Calculated properties

calcite-type VBO3 (R-3c) by revTPSS → net magnetic moment μ 0.40 μB per atom [experimental value: saturation moment per atom 0.362 μB (single crystal, static magnetisation)]
MoCo (R-3m), on the lattice of MoRu by PBE → net magnetic moment μ 0.58 μB per atom
VSi (F-43m) by PBE → net magnetic moment μ 0.32 μB per atom
Co5Pd (Amm2) by PBEsol → net magnetic moment μ 1.45 μB per atom
BaZrNi10 (P6/mmm) by PBEsol → net magnetic moment μ 0.26 μB per atom
SrFeCO2 (P4/mmm) by PBEsol → net magnetic moment μ 0.35 μB per atom
Eu2SrIrO6 (Fm-3m) by PBEsol → net magnetic moment μ 1.40 μB per atom
MgCd2Mn3Te6 (P4/mmm) by SCAN → net magnetic moment μ 1.22 μB per atom
FePtNi2 (P2/m), +2.25% biaxial strain in the (010) plane by PBEsol → net magnetic moment μ 1.15 μB per atom
GdAg3P3 (Cmcm) by PBE+U → net magnetic moment μ 0.00 μB per atom
Ce3Ga (Pm-3m), on the lattice of Ce3Al by PBE → net magnetic moment μ 0.34 μB per atom
HgMnTe2 (P-4m2), +1.5% biaxial strain in the (001) plane by PBE → net magnetic moment μ 0.00 μB per atom
CdMnTe2 (Cm) by mBJ → net magnetic moment μ 0.00 μB per atom
WVS3Te (P3m1) by r2SCAN → net magnetic moment μ 0.15 μB per atom
perovskite RbMnF3 (Pm-3m), -4.5% biaxial strain in the (001) plane by PBE+U → net magnetic moment μ 0.00 μB per atom
Ba2RuSnO6 (Fm-3m) by WC → net magnetic moment μ 0.21 μB per atom